DFT results

1. 9R-BaRuO3 [R-3m], +5.4% shear strain between [1-100] and [11-20]: BEEF-vdW DOS within ~0.4 eV of E<sub>F</sub> 0.640 states/eV per atom, strain energy per atom 6.275 meV per atom, shear component of the stress tensor 2.537 GPa
2. gamma-InSe [R3m], +3% shear strain between [1-100] and [0001]: HSE06+D3 calculated bandgap energy 1.21 eV; vs expt.: unstrained InSe (R3m): band gap 1.35 eV (at an unstated temperature, from exciton peaks in transmission)
3. BiTlAuAgCl<sub>6</sub> [R3]: DFT (PBEsol) mean electronic dielectric constant ε<sub>∞</sub> 4.619, long-wavelength refractive index n<sub>∞</sub> averaged over polarisation directions 2.149
4. LaO2 [C2/m]: DFT (PBEsol) volume 15.1 Å³ per atom